First-principles data

[r²SCAN] CuAsOSe (P2_1): volume = 18.6 Å3/atom
[r²SCAN] Pd2Pt4Sb (P1): volume = 15.9 Å3/atom
[r²SCAN] Cs2NpF6 (P-3m1): volume = 20.8 Å3/atom
[r²SCAN] Li3Y(BO3)2 (P2_1/c): volume = 10.2 Å3/atom
[r²SCAN] K2UOs3O12 (C2): volume = 15.4 Å3/atom
[r²SCAN] Ca4AlGe3 (Pmm2): volume = 25.5 Å3/atom
[r2SCAN+rVV10] ScSe2 (P-1): volume = 25.2 Å3/atom
[r²SCAN] LiEu3SiO4Cl3 (Pmna): volume = 18.5 Å3/atom [experimental value: volume = 18.88 Å³/atom (diffraction)]
[r2SCAN+rVV10] Lu2O2ICl (C2/m): volume = 22.2 Å3/atom
[r²SCAN] SrCoZn3 (Pm-3m): volume = 19.9 Å3/atom
[r²SCAN] CeAsP4 (P2_1/m): volume = 22.5 Å3/atom
[r2SCAN+rVV10] Rb4ZnSb2 (R-3m): volume = 46.4 Å3/atom
[r²SCAN] Zr3RuN (Cmcm): volume = 16.8 Å3/atom
[r2SCAN+rVV10] KTa2Cl11 (P-1): volume = 26.6 Å3/atom
[r2SCAN+rVV10] C13H11CdNO7 (P-1): volume = 9.3 Å3/atom
[r²SCAN] Ag2Au2Zn (C2/c): volume = 16.7 Å3/atom
[r2SCAN+rVV10] C9H5FN2O3 (P2_1/c): volume = 10.1 Å3/atom
[r²SCAN] Ti2RuZn (P4/mmm): volume = 14.8 Å3/atom
[r²SCAN] BaPdCuSn2 (I-4m2): volume = 24.6 Å3/atom
[r²SCAN] La3Mg4Rh4 (Immm): volume = 21.6 Å3/atom
[r2SCAN+U] Cs2Co2PaO6 (P2_1/m): volume = 19.0 Å3/atom
[r²SCAN] indite (iron indium sulfide): volume = 21.5 Å3/atom
[r2SCAN+rVV10] CaSnSe3 (R-3): volume = 27.3 Å3/atom
[r²SCAN] K2Ba(CO3)2 (R-3m): volume = 16.2 Å3/atom
[r²SCAN] Sc5Au4Zn (P4/mmm): volume = 19.2 Å3/atom
[r2SCAN+rVV10] CsKAuP (P2_1/m): volume = 30.7 Å3/atom
[r²SCAN] Sc3Ta2C4 (C2/m): volume = 13.5 Å3/atom
[r²SCAN] Y17Mg11Pt8 (Pmmm): volume = 25.2 Å3/atom
[r²SCAN] Ti2Ge (P6_3/mmc): volume = 15.6 Å3/atom
[r²SCAN] LiEu2RuO6 (P2_1/c): volume = 11.6 Å3/atom
[r²SCAN] Mg3IrPt2In3 (P-62m): volume = 18.5 Å3/atom
[r²SCAN] La2PdZn3Al4 (P-4m2): volume = 19.9 Å3/atom